Calculated properties

We ran PBE+D3(BJ) on trigonal TiSSe [No. 156] and found that its density of electronic states g(E) within roughly 0.2 eV on either side of the Fermi level is 0.253 states/eV per atom, its average Fermi velocity is 3.678 10⁵ m/s, its shear modulus (VRH average) is 31.05 GPa, its modulus of elasticity (Hill average) is 74.85 GPa, its C11 is 125.4 GPa and its C12 is 26.45 GPa.
We ran r2SCAN on rhombohedral Ag-Cu-Sn compound AgCu2Sn [No. 160] (pressurized to 2 GPa) and found that its density of electronic states g(E) within roughly 0.2 eV on either side of the Fermi level is 0.208 states/eV per atom.
We ran PBEsol on monoclinic Cu2InGaO4 (copper indium gallium oxide) [No. 12] and found that its electron effective mass is 0.46 m0.
When monoclinic InGaAs2 (indium gallium arsenide) [No. 8] (Cm-ordered, unlike-pair fraction 44%) is calculated with PW91 (remark: doubtful: it includes the strain energy of another functional's geometry), the E_form is -0.27 eV/atom.
When a two-dimensional crystal of SnCuO2 (tin copper oxide) (-0.8% uniaxial strain along the shortest lattice vector) is calculated with PBEsol, the mean NN distance is 1.997 Å, the thickness t measured between outermost atomic centres is 1.533 Å, the d_min(O–first shell) is 1.914 Å, the distance from oxygen to the furthest atom in its first coordination sphere is 1.932 Å and the in-plane lateral strain is 0.387 %.
When orthorhombic SnGeSi2O8 [No. 44] (under biaxial strain of +1% in the (010) plane) is calculated with PBEsol, the calculated energy gap is 2.31 eV.
We ran PBEsol on monoclinic ScAl7N8 (scandium aluminum nitride) [No. 8] (strained +1.5% in shear between [100] and [001]) and found that its calculated lowest direct bandgap is 3.923 eV.
We ran PBE on tetragonal SrPbTi2O6 (strontium lead titanium oxide) [No. 123] (pressurized to 9 GPa) (remark: doubtful) and found that its electron effective mass is 0.62 m0.
When trigonal WMoN2 (tungsten molybdenum nitride) [No. 156] (+3% biaxial strain parallel to (10-10), zero out-of-plane strain) is calculated with PBE (remark: doubtful: the average over energy may be far from the value at the Fermi level itself, and can even change the other way), the density of electronic states g(E) within roughly 0.2 eV on either side of the Fermi level is 0.754 states/eV per atom.
We ran PBE on orthorhombic W-Pt-Ni compound W2PtNi [No. 47] (under biaxial strain of +1.5% in the (001) plane) and found that its average volume per atom is 14.9 Å3/atom.
We ran r²SCAN+D4 on orthorhombic silver(I) nitrite [No. 44] and found that its average volume per atom is 12.9 Å3/atom. When it is measured, the volume is 14.10 Å³/atom (diffraction).
When hexagonal Na3Ba3BiP2 (sodium barium bismuth phosphide) [No. 174] (strained +3.6% in shear between [0001] and [11-20]) is calculated with PBEsol, the mean NN distance is 3.132 Å, the d_min(P–first shell) is 2.996 Å and the distance from phosphorus to the furthest atom in its first coordination sphere is 3.430 Å.
We ran PBE on Lu2Ge2O5 [P-3m1] and found that its hole conductivity effective mass (directional harmonic mean) is 1.674 m0.
We ran GFN1-xTB (tight binding) on a two-dimensional crystal of WSSe (uniaxial ΔL/L0 = +2% along the in-plane direction orthogonal to a shortest lattice vector) and found that its hole conductivity effective mass (directional harmonic mean) is 0.741 m0, its E_strained − E_unstrained is 3.946 meV atom⁻¹ and its in-plane uniaxial stress (+ tensile, − compressive) is 2.032 N/m.
When calcite-type nickelous carbonate (spins antiparallel between neighbouring (10-10) planes) is calculated with WC, the max. atomic spin moment ms is 1.540 Bohr magnetons and the ΔE relative to the ferromagnetic (FM) start is -18.53 meV per Ni atom. Measurements on NiCO3 (R-3c) find an ordered moment of 1.9 μB (for Ni, at 4.5 K, by neutron diffraction, on a powder).
We ran GFN1-xTB (tight binding) on cubic AlB3P4 [No. 215] and found that its average volume per atom is 14.3 Å3/atom.
When monoclinic Ce3ZrO8 (cerium zirconium oxide) [No. 15] (+3.6% biaxial strain parallel to (010), zero out-of-plane strain) is calculated with r²SCAN0, the calculated energy gap is 4.26 eV.
When LaIrSi3 [I4mm] is calculated with LDA (VWN), the density of electronic states g(E) within roughly 0.2 eV on either side of the Fermi level is 0.329 states/eV per atom.
We ran WC+SOC on tetragonal LaRu2As2 (lanthanum ruthenium arsenide) [No. 139] (using the LaRu2Si2 cell parameters) and found that its density of electronic states g(E) within roughly 0.2 eV on either side of the Fermi level is 0.478 states/eV per atom.
We ran GLLB-SC on tetragonal Hf2ZrTiO8 (hafnium zirconium titanium oxide) [No. 111] (under biaxial strain of -0.75% in the (001) plane) and found that its calculated energy gap is 5.75 eV.
When 2H delafossite copper(I) gallium oxide is calculated with PBEsol+U, the average volume per atom is 10.9 Å3/atom. In the lab, CuGaO2 (R-3m) shows a volume of 11.32 Å³/atom (diffraction).
We ran PBEsol on tetragonal copper aluminium disulphide [No. 122] (using the CuAlSe2 cell parameters) and found that its hole conductivity effective mass (directional harmonic mean) is 0.648 m0. In the lab, unstrained CuAlS2 (I-42d) shows a hole mass of 1.1 m_e (single crystal, heavy holes, topmost valence band V1, from exciton translation mass 1.0-1.3, exciton reflectivity analysis).
We ran r2SCAN on Y2FeO4 [Pbca] and found that its max. atomic spin moment ms is 3.570 Bohr magnetons.
When trigonal Cd2HgSeTe2 [No. 156] is calculated with PET-OMat-S+D3(BJ) (machine-learned potential), the C44 is 10.98 GPa, the Poisson's ratio (Hill) is 0.361, the polycrystalline P-wave velocity is 3.043 km s⁻¹, the transverse acoustic velocity vT in polycrystalline form is 1.418 km s⁻¹ and the elastic Debye temperature θD is 148.5 K.
We ran PBEsol on InN [F-43m] (remark: without LO-TO splitting) and found that its highest Γ-point phonon frequency is 451 cm⁻¹. Experimentally, InN (F-43m) has a highest zone-centre phonon of 457 cm⁻¹ (film, Raman scattering).
When wurtzite indium monoantimonide is calculated with PBE, the average volume per atom is 36.5 Å3/atom. When InSb (F-43m) is measured, the volume is 33.85 Å³/atom (diffraction).
When tetragonal indium(II) telluride [No. 140] is calculated with r²SCAN+SOC, the average volume per atom is 33.3 Å3/atom. When InTe (Fm-3m) is measured, the volume is 29.22 Å³/atom (diffraction).
When monoclinic ZrSi2N4 [No. 9] is calculated with PBE, the average volume per atom is 11.0 Å3/atom.
When hexagonal hafnium(III) nitride [No. 194] (-3% biaxial strain parallel to (0001), zero out-of-plane strain) is calculated with PBE, the density of electronic states g(E) within roughly 0.2 eV on either side of the Fermi level is 0.268 states/eV per atom, the E_strained − E_unstrained is 47.38 meV atom⁻¹ and the average in-plane stress (tensile positive) is -22.71 GPa.
We ran PBE on monoclinic SrCaAu4As4 (strontium calcium gold arsenide) [No. 12] and found that its density of electronic states g(E) within roughly 0.2 eV on either side of the Fermi level is 0.186 states/eV per atom.
When hexagonal MoSSe [No. 187] (-2.4% biaxial strain parallel to (0001), zero out-of-plane strain) is calculated with PBE+D3(BJ), the E_strained − E_unstrained is 18.46 meV atom⁻¹ and the average in-plane stress (tensile positive) is -6.799 GPa.
When B2 MnNi [No. 221] (under biaxial strain of +1.2% in the (110) plane) is calculated with PBE+rVV10L (remark: not the ground state), the net spin moment is 0.00 Bohr magnetons per atom.